Task: estimate the PW91 result for TiSiC2 (#160) (+2% strain applied along the [1-100] axis).
Answer: theoretical minimum direct band gap 1.413 eV

Task: estimate the GFN1-xTB (tight binding) result for GeSiC2 (R3m) (-1.2% biaxial strain in the (11-20) plane).
Answer: theoretical minimum direct band gap 1.924 eV

Experimentally, CaF2 (fluorite, Fm-3m) at ambient pressure has a smallest direct gap of 11.7 eV (single crystal, Γ15-Γ1 interband transition, above exciton peak, reflection spectra).
Task: estimate the HSE06@PBE result for CaF2 (calcium fluoride) (#225) (external pressure of 8 GPa).
Answer: theoretical minimum direct band gap 10.27 eV

Task: estimate the GW (G₀W₀@PBE) result for rhombohedral KO3Nb (R3m).
Answer: theoretical minimum direct band gap 4.371 eV

Experiment gives unstrained PbSe (rocksalt, Fm-3m) a smallest direct gap of 0.29 eV (300 K).
Q: What does GW (G₀W₀@PBE) give for clausthalite (lead(II) selenide) (-1% strain applied along the [001] axis)?
A: The theoretical minimum direct band gap is 0.569 eV.

Experimentally, ZnS (F-43m) has a band gap of 3.6 eV (sphalerite, at Γ).
Task: estimate the GW (G₀W₀@PBE) result for zinc-blende ZnS.
Answer: theoretical minimum direct band gap 3.386 eV

Q: What does PBE0 give for Li2CN2 (I4/mmm)?
A: The theoretical minimum direct band gap is 5.657 eV.

Task: estimate the GW (G₀W₀@PBE) result for rock-salt magnesium sulphide (#225) (external pressure of 10 GPa).
Answer: theoretical minimum direct band gap 6.219 eV

When BeTe (F-43m) at ambient pressure is measured, the smallest direct gap is 4.2 eV.
Task: estimate the GW (G₀W₀@PBE) result for zinc-blende beryllium telluride (external pressure of 1.5 GPa).
Answer: theoretical minimum direct band gap 4.695 eV

Task: estimate the HSE06@PBE result for KLaS2 (potassium lanthanum sulfide) (#166) (external pressure of 3 GPa).
Answer: theoretical minimum direct band gap 3.687 eV

Measurements on BaTiO3 (tetragonal, P4mm) find a smallest direct gap of 3.13 eV (single crystal, 298 K, from k^2 extrapolation, optical absorption edge).
Q: What does hybrid DFT (HSE06) give for rhombohedral BaTiO3 (R3m)?
A: The theoretical minimum direct band gap is 4.016 eV.

Q: What does r²SCAN+D3(BJ) give for antifluorite sodium selenide ((001) in-plane biaxial strain of +3%, no out-of-plane cell relaxation)?
A: The theoretical minimum direct band gap is 2.523 eV.

Task: estimate the PBE0@PBE result for Zn3STe2 (I-4m2).
Answer: theoretical minimum direct band gap 2.730 eV

Experimentally, SnS2 (P-3m1) at ambient pressure has a smallest direct gap of 2.88 eV (optical measurement).
Q: What does HSE06@PBE give for 2H-tin(IV) sulfide (external pressure of 6 GPa)?
A: The theoretical minimum direct band gap is 2.370 eV.

Q: What does DFT (PBE) give for hexagonal Li3P (P63/mmc) (+2% biaxial strain in the (11-20) plane)?
A: The theoretical minimum direct band gap is 2.088 eV.

Experimentally, unstrained NaF (Fm-3m) has a band gap of 11.5 eV (approximate).
Task: estimate the PBE0@PBE result for villiaumite (sodium fluoride) (-3% strain applied along the [110] axis).
Answer: theoretical minimum direct band gap 9.299 eV

Task: estimate the hybrid DFT (HSE06) result for Al4As3Sb (I-42m).
Answer: theoretical minimum direct band gap 1.797 eV

When CaSe (Fm-3m) at ambient pressure is measured, the smallest direct gap is 4.9 eV.
Q: What does PBE0@PBE give for B1 calcium selenide (external pressure of 6 GPa)?
A: The theoretical minimum direct band gap is 4.632 eV.

Q: What does B3LYP give for BaGeF6 (R-3m)?
A: The theoretical minimum direct band gap is 8.519 eV.

In the lab, unstrained CaS (Fm-3m) shows a smallest direct gap of 5.3 eV.
Task: estimate the GW (G₀W₀@PBE) result for rock-salt calcium sulphide (#225) (+2.4% strain applied along the [001] axis).
Answer: theoretical minimum direct band gap 4.964 eV

Task: estimate the PBE0 result for CdSc2Se4 (#82).
Answer: theoretical minimum direct band gap 4.061 eV

Q: What does DFT (PBE) give for LiO3Br (#160)?
A: The theoretical minimum direct band gap is 3.365 eV.

Q: What does GW (G₀W₀@PBE) give for half-Heusler ScPtSb?
A: The theoretical minimum direct band gap is 0.918 eV.

Measurements on CdTe (F-43m) find a band gap of 1.44 eV (β, 300 K).
Q: What does revPBE+D3(BJ) give for cubic cadmium telluride (#216)?
A: The theoretical minimum direct band gap is 0.820 eV.

Q: What does GW (G₀W₀@PBE) give for InAl2As3 (#156) (at the lattice parameters of GaAl2As3)?
A: The theoretical minimum direct band gap is 2.103 eV.

Task: estimate the DFT (LDA) result for ZrSiC2 (#160) (external pressure of 5 GPa).
Answer: theoretical minimum direct band gap 0.934 eV

In experiments on SiO2 (P42/mnm) at ambient pressure, the optical gap is 8.75 eV (single crystal, 290 K, optical absorption threshold).
Task: estimate the DFT (PBEsol) result for SiO2 (silicon dioxide) (#9) (external pressure of 3 GPa).
Answer: theoretical minimum direct band gap 5.801 eV

Q: What does GW (G₀W₀@PBE) give for InBN2 (#115) ((001) in-plane biaxial strain of -3%, no out-of-plane cell relaxation)?
A: The theoretical minimum direct band gap is 1.645 eV.

As measured, InP (cubic (-43m), F-43m) at ambient pressure has a band gap of 1.35 eV.
Q: What does WC give for zinc-blende indium(III) phosphide (external pressure of 6 GPa)?
A: The theoretical minimum direct band gap is 0.948 eV.

When MgO (Fm-3m) is measured, the band gap is 7.7 eV (direct, optical).
Task: estimate the DFT (LDA) result for MgO (Fm-3m).
Answer: theoretical minimum direct band gap 5.024 eV

In experiments on SnO2 (P42/mnm), the band gap is 3.7 eV (n-type).
Task: estimate the PBE0 result for rutile stannic oxide (under biaxial strain of -3% in the (001) plane).
Answer: theoretical minimum direct band gap 3.803 eV

As measured, Ga2AlN3 (alloy, P63mc) has a band gap of 4.09 eV (film, photoluminescence peak).
Q: What does GW (G₀W₀@PBE) give for Ga2AlN3 (#119)?
A: The theoretical minimum direct band gap is 3.724 eV.